Simulation summary

a learned potential, on a structure that the potential relaxed and DFT didn't gives LiPt2Cd5 (P4/mmm) a V_MLIP (MLIP-relaxed geometry, not DFT-relaxed) of 17.30 Å^3/atom, a MLIP formation energy (MLIP-relaxed structure, no DFT relaxation) of -0.333 eV/atom and a MLIP energy above competing phases (MLIP-relaxed structure, no DFT relaxation) of 17 meV/atom. a learned potential, on a structure that the potential relaxed and DFT didn't gives YNbO4 (P4/nbm) a V_MLIP (MLIP-relaxed geometry, not DFT-relaxed) of 11.96 Å^3/atom, a MLIP formation energy (MLIP-relaxed structure, no DFT relaxation) of -3.473 eV/atom and a MLIP energy above competing phases (MLIP-relaxed structure, no DFT relaxation) of 21 meV/atom. In the lab, YNbO4 (C2/c) shows a volume of 12.22 Å³/atom (diffraction). a learned potential, on a structure that the potential relaxed and DFT didn't gives YGeS (P4/nmm) a V_MLIP (MLIP-relaxed geometry, not DFT-relaxed) of 20.46 Å^3/atom, a MLIP formation energy (MLIP-relaxed structure, no DFT relaxation) of -1.553 eV/atom and a MLIP energy above competing phases (MLIP-relaxed structure, no DFT relaxation) of 34 meV/atom. a learned potential, on a structure that the potential relaxed and DFT didn't predicts that W2Re4OsSiB2 (P4/mbm) has a V_MLIP (MLIP-relaxed geometry, not DFT-relaxed) of 12.62 Å^3/atom, a MLIP formation energy (MLIP-relaxed structure, no DFT relaxation) of -0.169 eV/atom and a MLIP energy above competing phases (MLIP-relaxed structure, no DFT relaxation) of 64 meV/atom. a learned potential, on a structure that the potential relaxed and DFT didn't gives IrPt2Be2Zn (P4/mmm) a V_MLIP (MLIP-relaxed geometry, not DFT-relaxed) of 11.91 Å^3/atom, a MLIP formation energy (MLIP-relaxed structure, no DFT relaxation) of -0.651 eV/atom and a MLIP energy above competing phases (MLIP-relaxed structure, no DFT relaxation) of 40 meV/atom. a learned potential, on a structure that the potential relaxed and DFT didn't gives W2Re5SiB2 (P4/mbm) a V_MLIP (MLIP-relaxed geometry, not DFT-relaxed) of 12.70 Å^3/atom, a MLIP formation energy (MLIP-relaxed structure, no DFT relaxation) of -0.164 eV/atom and a MLIP energy above competing phases (MLIP-relaxed structure, no DFT relaxation) of 59 meV/atom. a learned potential, on a structure that the potential relaxed and DFT didn't predicts that KAu2Bi4 (I4/mmm) has a V_MLIP (MLIP-relaxed geometry, not DFT-relaxed) of 37.02 Å^3/atom, a MLIP formation energy (MLIP-relaxed structure, no DFT relaxation) of 0.107 eV/atom and a MLIP energy above competing phases (MLIP-relaxed structure, no DFT relaxation) of 259 meV/atom. a learned potential, on a structure that the potential relaxed and DFT didn't gives TlAg4Te4 (C2/m) a V_MLIP (MLIP-relaxed geometry, not DFT-relaxed) of 26.98 Å^3/atom, a MLIP formation energy (MLIP-relaxed structure, no DFT relaxation) of -0.089 eV/atom and a MLIP energy above competing phases (MLIP-relaxed structure, no DFT relaxation) of 35 meV/atom. a learned potential, on a structure that the potential relaxed and DFT didn't gives RhTaTe2 (Pmna) a V_MLIP (MLIP-relaxed geometry, not DFT-relaxed) of 23.22 Å^3/atom, a MLIP formation energy (MLIP-relaxed structure, no DFT relaxation) of -0.434 eV/atom and a MLIP energy above competing phases (MLIP-relaxed structure, no DFT relaxation) of 87 meV/atom. a learned potential, on a structure that the potential relaxed and DFT didn't predicts that Mg5Ga3 (C2/m) has a V_MLIP (MLIP-relaxed geometry, not DFT-relaxed) of 20.20 Å^3/atom, a MLIP formation energy (MLIP-relaxed structure, no DFT relaxation) of -0.108 eV/atom and a MLIP energy above competing phases (MLIP-relaxed structure, no DFT relaxation) of 28 meV/atom. a learned potential, on a structure that the potential relaxed and DFT didn't predicts that SrAl4S7 (P63) has a V_MLIP (MLIP-relaxed geometry, not DFT-relaxed) of 22.06 Å^3/atom, a MLIP formation energy (MLIP-relaxed structure, no DFT relaxation) of -1.491 eV/atom and a MLIP energy above competing phases (MLIP-relaxed structure, no DFT relaxation) of 85 meV/atom. a learned potential, on a structure that the potential relaxed and DFT didn't predicts that CaPtCd2 (Fm-3m) has a V_MLIP (MLIP-relaxed geometry, not DFT-relaxed) of 19.82 Å^3/atom, a MLIP formation energy (MLIP-relaxed structure, no DFT relaxation) of -0.383 eV/atom and a MLIP energy above competing phases (MLIP-relaxed structure, no DFT relaxation) of 158 meV/atom. a learned potential, on a structure that the potential relaxed and DFT didn't gives BeP2O6 (C2/m) a V_MLIP (MLIP-relaxed geometry, not DFT-relaxed) of 15.33 Å^3/atom, a MLIP formation energy (MLIP-relaxed structure, no DFT relaxation) of -2.615 eV/atom and a MLIP energy above competing phases (MLIP-relaxed structure, no DFT relaxation) of 33 meV/atom. In the lab, BeP2O6 (P21/c) shows a volume of 11.51 Å³/atom (diffraction). a learned potential, on a structure that the potential relaxed and DFT didn't gives PdBi6I2 (P-62m) a V_MLIP (MLIP-relaxed geometry, not DFT-relaxed) of 32.52 Å^3/atom, a MLIP formation energy (MLIP-relaxed structure, no DFT relaxation) of -0.063 eV/atom and a MLIP energy above competing phases (MLIP-relaxed structure, no DFT relaxation) of 144 meV/atom. a learned potential, on a structure that the potential relaxed and DFT didn't gives NaMgBi (P63mc) a V_MLIP (MLIP-relaxed geometry, not DFT-relaxed) of 27.18 Å^3/atom, a MLIP formation energy (MLIP-relaxed structure, no DFT relaxation) of -0.473 eV/atom and a MLIP energy above competing phases (MLIP-relaxed structure, no DFT relaxation) of 33 meV/atom. a learned potential, on a structure that the potential relaxed and DFT didn't predicts that SnCSb (P-3m1) has a V_MLIP (MLIP-relaxed geometry, not DFT-relaxed) of 23.00 Å^3/atom, a MLIP formation energy (MLIP-relaxed structure, no DFT relaxation) of 0.047 eV/atom and a MLIP energy above competing phases (MLIP-relaxed structure, no DFT relaxation) of 70 meV/atom. a learned potential, on a structure that the potential relaxed and DFT didn't gives ReAlSi (Pnma) a V_MLIP (MLIP-relaxed geometry, not DFT-relaxed) of 13.41 Å^3/atom, a MLIP formation energy (MLIP-relaxed structure, no DFT relaxation) of -0.435 eV/atom and a MLIP energy above competing phases (MLIP-relaxed structure, no DFT relaxation) of 39 meV/atom. a learned potential, on a structure that the potential relaxed and DFT didn't predicts that LiCa3NbN4 (Pnna) has a V_MLIP (MLIP-relaxed geometry, not DFT-relaxed) of 14.40 Å^3/atom, a MLIP formation energy (MLIP-relaxed structure, no DFT relaxation) of -1.075 eV/atom and a MLIP energy above competing phases (MLIP-relaxed structure, no DFT relaxation) of 48 meV/atom. a learned potential, on a structure that the potential relaxed and DFT didn't predicts that Ag12O5 (P-42m) has a V_MLIP (MLIP-relaxed geometry, not DFT-relaxed) of 17.20 Å^3/atom, a MLIP formation energy (MLIP-relaxed structure, no DFT relaxation) of -0.046 eV/atom and a MLIP energy above competing phases (MLIP-relaxed structure, no DFT relaxation) of 27 meV/atom. a learned potential, on a structure that the potential relaxed and DFT didn't predicts that KPtTl (P4/nmm) has a V_MLIP (MLIP-relaxed geometry, not DFT-relaxed) of 31.25 Å^3/atom, a MLIP formation energy (MLIP-relaxed structure, no DFT relaxation) of -0.071 eV/atom and a MLIP energy above competing phases (MLIP-relaxed structure, no DFT relaxation) of 89 meV/atom. a learned potential, on a structure that the potential relaxed and DFT didn't gives ScTaP2 (I41/amd) a V_MLIP (MLIP-relaxed geometry, not DFT-relaxed) of 16.76 Å^3/atom, a MLIP formation energy (MLIP-relaxed structure, no DFT relaxation) of -1.106 eV/atom and a MLIP energy above competing phases (MLIP-relaxed structure, no DFT relaxation) of 231 meV/atom. a learned potential, on a structure that the potential relaxed and DFT didn't gives Li6GeSi (P4/mmm) a V_MLIP (MLIP-relaxed geometry, not DFT-relaxed) of 14.60 Å^3/atom, a MLIP formation energy (MLIP-relaxed structure, no DFT relaxation) of -0.274 eV/atom and a MLIP energy above competing phases (MLIP-relaxed structure, no DFT relaxation) of 49 meV/atom. a learned potential, on a structure that the potential relaxed and DFT didn't predicts that Li5BeInB3 (Pmm2) has a V_MLIP (MLIP-relaxed geometry, not DFT-relaxed) of 13.37 Å^3/atom, a MLIP formation energy (MLIP-relaxed structure, no DFT relaxation) of -0.019 eV/atom and a MLIP energy above competing phases (MLIP-relaxed structure, no DFT relaxation) of 204 meV/atom. a learned potential, on a structure that the potential relaxed and DFT didn't gives ScTaO3F2 (Pc) a V_MLIP (MLIP-relaxed geometry, not DFT-relaxed) of 12.93 Å^3/atom, a MLIP formation energy (MLIP-relaxed structure, no DFT relaxation) of -3.591 eV/atom and a MLIP energy above competing phases (MLIP-relaxed structure, no DFT relaxation) of 76 meV/atom. a learned potential, on a structure that the potential relaxed and DFT didn't gives Hf2TiSb (Cmcm) a V_MLIP (MLIP-relaxed geometry, not DFT-relaxed) of 21.05 Å^3/atom, a MLIP formation energy (MLIP-relaxed structure, no DFT relaxation) of -0.331 eV/atom and a MLIP energy above competing phases (MLIP-relaxed structure, no DFT relaxation) of 149 meV/atom. a learned potential, on a structure that the potential relaxed and DFT didn't gives LiSrBi (P63/mmc) a V_MLIP (MLIP-relaxed geometry, not DFT-relaxed) of 28.56 Å^3/atom, a MLIP formation energy (MLIP-relaxed structure, no DFT relaxation) of -0.956 eV/atom and a MLIP energy above competing phases (MLIP-relaxed structure, no DFT relaxation) of 12 meV/atom. a learned potential, on a structure that the potential relaxed and DFT didn't predicts that ZnBe2SeS2 (Imm2) has a V_MLIP (MLIP-relaxed geometry, not DFT-relaxed) of 16.69 Å^3/atom, a MLIP formation energy (MLIP-relaxed structure, no DFT relaxation) of -1.111 eV/atom and a MLIP energy above competing phases (MLIP-relaxed structure, no DFT relaxation) of 70 meV/atom. a learned potential, on a structure that the potential relaxed and DFT didn't predicts that AgPrI4 (I41/a) has a V_MLIP (MLIP-relaxed geometry, not DFT-relaxed) of 36.00 Å^3/atom, a MLIP formation energy (MLIP-relaxed structure, no DFT relaxation) of -1.157 eV/atom and a MLIP energy above competing phases (MLIP-relaxed structure, no DFT relaxation) of 47 meV/atom. a learned potential, on a structure that the potential relaxed and DFT didn't gives Na3Zn2Sb2Cl (R-3m) a V_MLIP (MLIP-relaxed geometry, not DFT-relaxed) of 25.14 Å^3/atom, a MLIP formation energy (MLIP-relaxed structure, no DFT relaxation) of -0.794 eV/atom and a MLIP energy above competing phases (MLIP-relaxed structure, no DFT relaxation) of 51 meV/atom. a learned potential, on a structure that the potential relaxed and DFT didn't gives BaMg10P4 (P4/mmm) a V_MLIP (MLIP-relaxed geometry, not DFT-relaxed) of 21.86 Å^3/atom, a MLIP formation energy (MLIP-relaxed structure, no DFT relaxation) of -0.526 eV/atom and a MLIP energy above competing phases (MLIP-relaxed structure, no DFT relaxation) of 121 meV/atom. a learned potential, on a structure that the potential relaxed and DFT didn't predicts that Na2RuGaH6 (Fm-3m) has a V_MLIP (MLIP-relaxed geometry, not DFT-relaxed) of 9.17 Å^3/atom, a MLIP formation energy (MLIP-relaxed structure, no DFT relaxation) of -0.046 eV/atom and a MLIP energy above competing phases (MLIP-relaxed structure, no DFT relaxation) of 210 meV/atom. a learned potential, on a structure that the potential relaxed and DFT didn't gives Mg3Ti5C2O4 (P-3m1) a V_MLIP (MLIP-relaxed geometry, not DFT-relaxed) of 10.78 Å^3/atom, a MLIP formation energy (MLIP-relaxed structure, no DFT relaxation) of -1.977 eV/atom and a MLIP energy above competing phases (MLIP-relaxed structure, no DFT relaxation) of 79 meV/atom.